Task: estimate the r2SCAN result for La1 P2 Pd2 in I4/mmm, #139 ((001)-plane biaxial strain: +3.6%, cell clamped out of plane).
Answer: calculated band gap 0.00 eV

Q: What does r2SCAN give for Na1 O6 Sc1 Se2 in Pnma, #62 (shear strain of +4.5% between the [010] and [100] directions) (remark: doubtful: the k-points may have missed a band edge, or a crossing of bands)?
A: The calculated band gap is 4.24 eV.
Experiment gives unstrained Na1 O6 Sc1 Se2 (Pnma) an optical gap of 5.5 eV (298 K, UV-vis diffuse reflectance).

Q: What does HSE06@PBE give for C1 O6 Si1 Sr2 in R32, #155 (lattice parameters set to Ca2SiCO6 values)?
A: The calculated band gap is 5.70 eV.

Task: estimate the HSE06 result for S2 Se3 Zn5 in I-4m2, #119 ((100)-plane biaxial strain: +0.5%).
Answer: calculated band gap 2.50 eV
When ZnS0.4Se0.6 (alloy, F-43m) is measured, the band gap is 2.83 eV (film, optical transmittance).

Task: estimate the HSE06@PBE result for Al5 In1 N6 in P3m1, #156.
Answer: calculated band gap 2.62 eV

Q: What does PBE give for Al3 As1 N1 P1 in P3m1, #156 (lattice parameters set to Ga3NPAs values)?
A: The calculated band gap is 0.00 eV.

Q: What does PBE give for O6 Sb1 Sn2 Ta1 in P4/mmm, #123 (under 8 GPa)?
A: The calculated band gap is 0.00 eV.

Q: What does HSE06@PBE give for Ca1 O4 Zn3 in Fmm2, #42 (atomic ordering with I-42m symmetry)?
A: The calculated band gap is 3.16 eV.

Task: estimate the r2SCAN result for Ge2 Hf1 O8 Zr1 in C2/m, #12 (lattice parameters set to HfZrTi2O8 values).
Answer: calculated band gap 1.82 eV

Q: What does LDA give for Ag2 Al1 Cu2 in Immm, #71?
A: The calculated band gap is 0.00 eV.

Task: estimate the WC result for Al1 Cu3 in Pmmn, #59 ((001)-plane biaxial strain: -3%).
Answer: calculated band gap 0.00 eV

Task: estimate the r2SCAN result for beta-CuCl.
Answer: calculated band gap 0.96 eV
In experiments on CuCl (F-43m), the band gap is 3.35 eV.

Task: estimate the PBE result for a sheet of TeMoO6 (+1.5% biaxial strain in its plane).
Answer: calculated band gap 0.00 eV

Task: estimate the GLLB-SC result for Sr3ZrTi2O9 in P-3m1 (+0.75% biaxial strain in the (11-20) plane).
Answer: calculated band gap 4.42 eV

Task: estimate the PBEsol result for a 2D sheet of S2 Se2 Sn1 Ti1 (lattice parameters set to SnGeS2Se2 values).
Answer: calculated band gap 0.00 eV

Q: What does PBE give for TaW2Nb2 in I4/mmm?
A: The calculated band gap is 0.00 eV.

Q: What does PBEsol give for SrFePt in Imma (-1.2% uniaxial strain along [100])?
A: The calculated band gap is 0.00 eV.

Task: estimate the PBEsol result for C2 Si1 Sn1 in P3m1, #156 (P3m1 chemical order, 25% hetero-pairs).
Answer: calculated band gap 1.15 eV

Task: estimate the AM05 result for Mn1 Rb2 Se2 in Ibam, #72 ((100)-plane biaxial strain: +1.2%).
Answer: calculated band gap 1.21 eV

Q: What does TPSS give for Mo1 W1 in Ama2, #40 (uniaxial strain ∥ [010]: +2.4%, transverse dimensions constant)?
A: The calculated band gap is 0.00 eV.

Q: What does LDA give for Ba3 Sn2 in P4_32_12, #96 (uniaxial strain ∥ [001]: -1%) (remark: doubtful: the k-points may have missed a band edge, or a crossing of bands)?
A: The calculated band gap is 0.49 eV.

Q: What does PBEsol give for Na2CoNiO4 in P-3m1 (-0.8% biaxial strain in the (0001) plane)?
A: The calculated band gap is 0.00 eV.

Task: estimate the GW (G₀W₀@PBE) result for Pb1 Se1 Te1 Zn1 in P3m1, #156.
Answer: calculated band gap 1.02 eV

Task: estimate the r2SCAN result for Ga4 P1 Sb3 in P-43m, #215.
Answer: calculated band gap 0.20 eV

Task: estimate the r2SCAN+D3(BJ)-ATM result for NaCl-type YbS.
Answer: calculated band gap 0.00 eV
Measurements on YbS (Fm-3m) find an optical gap of 1.1 eV (optical absorption).

Task: estimate the PBEsol result for WTiO4 in Cmmm (-1.5% biaxial strain in the (100) plane).
Answer: calculated band gap 0.00 eV

Q: What does GLLB-SC give for Hf1 O2 in P-3m1, #164 (shear strain of +5.4% between the [11-20] and [0001] directions)?
A: The calculated band gap is 7.55 eV.
Experimentally, unstrained Hf1 O2 (phase not stated) has a band gap of 5.65 eV (300 K).

Q: What does HSE06@PBE give for Al4 As5 Ga3 P2 in Cm, #8?
A: The calculated band gap is 2.07 eV.

Q: What does HSE06@PBE give for Cd1 Mg1 O6 Zn4 in P2/m, #10 ((001)-plane biaxial strain: +1.6%)?
A: The calculated band gap is 2.24 eV.

Q: What does PBEsol give for Ge1 Si1 Ti1 Zr1 in Pm, #6 ((001)-plane biaxial strain: +1.5%)?
A: The calculated band gap is 0.00 eV.

Task: estimate the LDA result for MnBC in P-6m2.
Answer: calculated band gap 0.00 eV

Q: What does PBE0 give for tetragonal PbTiO3 in P4mm (+1% biaxial strain in the (001) plane)?
A: The calculated band gap is 3.92 eV.